Task: estimate the B3PW91 result for In3As2N [Cmc2_1].
Answer: computed electronic band gap 0.59 eV

Q: What does HSE06 give for RhAsS [P2_13]?
A: The computed electronic band gap is 1.95 eV.
As measured, RhAsS (phase not stated) has a band gap of 1.2 eV.

Task: estimate the HSEsol result for TiSeTe [F-43m].
Answer: computed electronic band gap 0.00 eV

Q: What does HSE06 give for NbAsS [Immm]?
A: The computed electronic band gap is 0.00 eV.

Task: estimate the LDA result for Mo4Se5STe2 [P1].
Answer: computed electronic band gap 0.70 eV

Q: What does HSE06 give for ScBi2InO6 [R3]?
A: The computed electronic band gap is 4.10 eV.

Task: estimate the GW (G₀W₀@HSE06) result for Ga2Al2P3Sb [R3m].
Answer: computed electronic band gap 1.27 eV

Q: What does HISS give for antiperovskite Er3InC [Pm-3m] (remark: not the ground state)?
A: The computed electronic band gap is 0.00 eV.

Task: estimate the TASK result for In3Ga2As2Sb3 [R3m] (remark: doubtful: so small a gap may close between the k-points).
Answer: computed electronic band gap 0.04 eV

Task: estimate the PBEsol result for Mg2Zn2S3Te [R3m] (biaxial ε∥ = +0.75%, (0001) plane).
Answer: computed electronic band gap 0.25 eV

Task: estimate the B1WC result for ZnTe [R-3m].
Answer: computed electronic band gap 1.69 eV
In experiments on ZnTe (sphalerite, F-43m), the band gap is 2.2 eV.

Q: What does PBEsol+SOC give for FeAlH6 [R-3]?
A: The computed electronic band gap is 0.00 eV.

Task: estimate the r²SCAN+rVV10 result for Ti3Bi2 [R-3m].
Answer: computed electronic band gap 0.00 eV

Q: What does OFR2 give for NbO [Pm-3m] (-1% [111] uniaxial strain)?
A: The computed electronic band gap is 0.00 eV.
Experiment gives unstrained NbO (Pm-3m) a band gap of 0 eV (a metal, no gap).

Task: estimate the HSE06 result for Ag2Ga2GeO6 [C2/m] (pressure: 9 GPa).
Answer: computed electronic band gap 2.63 eV

Task: estimate the LDA (VWN) result for Nb3V2Cr [Cmmm].
Answer: computed electronic band gap 0.00 eV

Task: estimate the r2SCAN result for Zn3GaAlSe6 [R3m].
Answer: computed electronic band gap 0.00 eV

Q: What does PBEsol+SOC give for WRh2 [Immm]?
A: The computed electronic band gap is 0.00 eV.

Q: What does r2SCAN give for Y2Ni2Si [Immm] (same cell size and shape as Sc2Ni2Si)?
A: The computed electronic band gap is 0.00 eV.

Task: estimate the r²SCAN+D4 result for Mg2Cd2SSe3 [P3m1] (biaxial ε∥ = -1%, (11-20) plane).
Answer: computed electronic band gap 1.82 eV

Task: estimate the PBEsol+D3(BJ) result for MgBeSi2P4 [I-4].
Answer: computed electronic band gap 1.27 eV

Q: What does HSE06 give for B7NP6 [R3]?
A: The computed electronic band gap is 2.34 eV.

Task: estimate the HISS result for delta′-NbN [P63/mmc].
Answer: computed electronic band gap 0.00 eV
In experiments on NbN (δ, cubic, Fm-3m), the band gap is 0 eV (a metal, no gap).

Task: estimate the HSE06 result for cubic CaSiO3 perovskite.
Answer: computed electronic band gap 5.90 eV